Computed values

According to r2SCAN, LaCrOSe2 [No. 62] (remark: the magnetic order is undecided) has a largest atomic magnetic moment of 2.49 Bohr magnetons, a saturation magnetization of 0.36 T and a FM stabilisation energy against the most favourable competing order of 1 meV per magnetic atom. At the r2SCAN level, MgFeGe [No. 129] shows a largest atomic magnetic moment of 2.69 Bohr magnetons, a saturation magnetization of 0.61 T, a spin polarization ratio at the Fermi energy (absolute value) of 9 % and a FM stabilisation energy against the most favourable competing order of 6 meV per magnetic atom. According to r2SCAN+U, TiWO4 [I41/amd] has a largest atomic magnetic moment of 1.07 Bohr magnetons, a saturation magnetization of 0.40 T and a FM stabilisation energy against the most favourable competing order of 1 meV per magnetic atom. At the r2SCAN level, VTcAl [No. 107] shows a largest atomic magnetic moment of 1.01 Bohr magnetons, a saturation magnetization of 0.00 T, a spin polarization ratio at the Fermi energy (absolute value) of 0.00 % and a FM stabilisation energy against the most favourable competing order of -44 meV per magnetic atom. According to r2SCAN, NpPd7 [No. 225] has a largest atomic magnetic moment of 2.94 Bohr magnetons, a saturation magnetization of 0.00 T, a spin polarization ratio at the Fermi energy (absolute value) of 0.00 % and a FM stabilisation energy against the most favourable competing order of -77 meV per magnetic atom. At the r2SCAN+rVV10 level, orthorhombic Ti3Sn shows a largest atomic magnetic moment of 0.71 Bohr magnetons, a saturation magnetization of 0.00 T, a spin polarization ratio at the Fermi energy (absolute value) of 0.00 % and a FM stabilisation energy against the most favourable competing order of -8 meV per magnetic atom. According to r2SCAN, VFeCo4Ga2 [No. 166] (remark: the magnetic order is undecided) has a largest atomic magnetic moment of 3.08 Bohr magnetons, a saturation magnetization of 0.00 T, a spin polarization ratio at the Fermi energy (absolute value) of 0.00 % and a FM stabilisation energy against the most favourable competing order of -1 meV per magnetic atom. At the r2SCAN+U level, Mn3Al2Ge3O12 garnet (remark: the magnetic order is undecided) shows a largest atomic magnetic moment of 4.38 Bohr magnetons, a saturation magnetization of 0.00 T and a FM stabilisation energy against the most favourable competing order of -3 meV per magnetic atom. Experimentally, MnIrSi (Pnma) has an ordered moment of 3.8 μB (for Mn, non-collinear cycloidal magnetic structure, neutron scattering). According to r2SCAN, MnIrSi [Pnma] has a largest atomic magnetic moment of 3.86 Bohr magnetons, a saturation magnetization of 0.00 T, a spin polarization ratio at the Fermi energy (absolute value) of 0.00 % and a FM stabilisation energy against the most favourable competing order of -24 meV per magnetic atom. According to r2SCAN, Cu3Au-type Mn3Sb has a largest atomic magnetic moment of 4.00 Bohr magnetons, a saturation magnetization of 0.57 T, a spin polarization ratio at the Fermi energy (absolute value) of 49 % and a FM stabilisation energy against the most favourable competing order of -119 meV per magnetic atom. At the r2SCAN level, PaCF [No. 12] shows a largest atomic magnetic moment of 0.43 Bohr magnetons, a saturation magnetization of 0.00 T and a FM stabilisation energy against the most favourable competing order of -31 meV per magnetic atom. According to r2SCAN, Tm3Fe2Ge3 [No. 63] (remark: 4f moments left out) has a largest atomic magnetic moment of 2.55 Bohr magnetons, a saturation magnetization of 0.00 T, a spin polarization ratio at the Fermi energy (absolute value) of 0.00 % and a FM stabilisation energy against the most favourable competing order of -57 meV per magnetic atom. According to r2SCAN, Fe5Ir7 [Cmmm] has a largest atomic magnetic moment of 3.06 Bohr magnetons, a saturation magnetization of 0.16 T, a spin polarization ratio at the Fermi energy (absolute value) of 8 % and a FM stabilisation energy against the most favourable competing order of -64 meV per magnetic atom. At the r2SCAN+rVV10 level, Gd3InO6 [No. 148] shows a largest atomic magnetic moment of 6.84 Bohr magnetons, a saturation magnetization of 0.00 T and a FM stabilisation energy against the most favourable competing order of -4 meV per magnetic atom. At the r2SCAN level, CsNiI3 [No. 194] shows a largest atomic magnetic moment of 1.44 Bohr magnetons, a saturation magnetization of 0.00 T and a FM stabilisation energy against the most favourable competing order of -11 meV per magnetic atom. At the r2SCAN level, La2NiRhO6 [No. 14] shows a largest atomic magnetic moment of 1.54 Bohr magnetons, a saturation magnetization of 0.00 T and a FM stabilisation energy against the most favourable competing order of -1 meV per magnetic atom. Experimentally, FeO(OH) (Pnma) has an ordered moment of 4.45 μB (powder, for Fe, neutron diffraction). Experimentally, FeO(OH) (goethite, Pnma) has a saturation magnetisation of 0.0025 T (weak moment from uncompensated spins at vacancies). At the r2SCAN+U level, γ-FeO(OH) [Cmc21] shows a largest atomic magnetic moment of 3.97 Bohr magnetons, a saturation magnetization of 0.00 T and a FM stabilisation energy against the most favourable competing order of -105 meV per magnetic atom. At the r2SCAN+U level, K2NaVOF5 [I4mm] (remark: the magnetic order is undecided) shows a largest atomic magnetic moment of 0.74 Bohr magnetons, a saturation magnetization of 0.08 T and a FM stabilisation energy against the most favourable competing order of 0.0 meV per magnetic atom. According to r2SCAN+U, TlCuF6 [R-3] has a largest atomic magnetic moment of 1.23 Bohr magnetons, a saturation magnetization of 0.00 T and a FM stabilisation energy against the most favourable competing order of -4 meV per magnetic atom. At the r2SCAN level, Gd5Te7 [C2/m] (remark: the magnetic order is undecided) shows a largest atomic magnetic moment of 7.06 Bohr magnetons, a saturation magnetization of 0.21 T, a spin polarization ratio at the Fermi energy (absolute value) of 4 % and a FM stabilisation energy against the most favourable competing order of -8 meV per magnetic atom. According to r2SCAN, HfCoSi [No. 62] has a largest atomic magnetic moment of 0.80 Bohr magnetons, a saturation magnetization of 0.22 T, a spin polarization ratio at the Fermi energy (absolute value) of 16 % and a FM stabilisation energy against the most favourable competing order of 17 meV per magnetic atom. According to r2SCAN, Fe4AlGe [No. 216] has a largest atomic magnetic moment of 2.69 Bohr magnetons, a saturation magnetization of 1.50 T, a spin polarization ratio at the Fermi energy (absolute value) of 14 % and a FM stabilisation energy against the most favourable competing order of 65 meV per magnetic atom. At the r2SCAN level, TbMn6Sn4Ge2 [No. 191] (remark: 4f moments left out) shows a largest atomic magnetic moment of 3.49 Bohr magnetons, a saturation magnetization of 0.00 T, a spin polarization ratio at the Fermi energy (absolute value) of 0.00 % and a FM stabilisation energy against the most favourable competing order of -18 meV per magnetic atom. According to r2SCAN, Ti6C2N [No. 12] has a largest atomic magnetic moment of 0.04 Bohr magnetons, a saturation magnetization of 0.04 T and a spin polarization ratio at the Fermi energy (absolute value) of 5 %. In the lab, Ca3Fe2(Fe1.5V1.5)O12 (alloy, garnet, Ia-3d) shows a saturation moment per atom of 0.115 μB (ceramic, extrapolated to 0 K). According to r2SCAN+U, Ca6Fe7V3O24 [No. 220] has a largest atomic magnetic moment of 3.86 Bohr magnetons, a saturation magnetization of 0.12 T and a FM stabilisation energy against the most favourable competing order of -222 meV per magnetic atom. According to r2SCAN, CeSc3(BO3)4 [R32] (remark: the magnetic order is undecided) has a largest atomic magnetic moment of 0.96 Bohr magnetons, a saturation magnetization of 0.05 T and a FM stabilisation energy against the most favourable competing order of 0.0 meV per magnetic atom. At the r2SCAN level, Fe8Co2Ga [C2/m] shows a largest atomic magnetic moment of 2.84 Bohr magnetons, a saturation magnetization of 2.24 T, a spin polarization ratio at the Fermi energy (absolute value) of 32 % and a FM stabilisation energy against the most favourable competing order of 78 meV per magnetic atom. According to r2SCAN+rVV10, Tl2MnSnTe4 [I-42m] has a largest atomic magnetic moment of 4.39 Bohr magnetons, a saturation magnetization of 0.00 T and a FM stabilisation energy against the most favourable competing order of -17 meV per magnetic atom. At the r2SCAN level, TiNb2O6 [No. 150] shows a largest atomic magnetic moment of 0.57 Bohr magnetons, a saturation magnetization of 0.23 T, a spin polarization ratio at the Fermi energy (absolute value) of 98 % and a FM stabilisation energy against the most favourable competing order of 38 meV per magnetic atom. Measurements on NaMnO2 (C2/m) find an ordered moment of 2.92 μB (for Mn). At the r2SCAN+U level, O'3-sodium manganese dioxide shows a largest atomic magnetic moment of 3.32 Bohr magnetons, a saturation magnetization of 0.00 T and a FM stabilisation energy against the most favourable competing order of -48 meV per magnetic atom. At the r2SCAN level, Ba2GdReO6 [Fm-3m] shows a largest atomic magnetic moment of 6.80 Bohr magnetons, a saturation magnetization of 0.39 T, a spin polarization ratio at the Fermi energy (absolute value) of 100 % and a FM stabilisation energy against the most favourable competing order of -11 meV per magnetic atom. At the r2SCAN level, Sc12Ni6In [No. 204] (remark: the magnetic order is undecided) shows a largest atomic magnetic moment of 0.07 Bohr magnetons, a saturation magnetization of 0.07 T, a spin polarization ratio at the Fermi energy (absolute value) of 21 % and a FM stabilisation energy against the most favourable competing order of 3 meV per magnetic atom.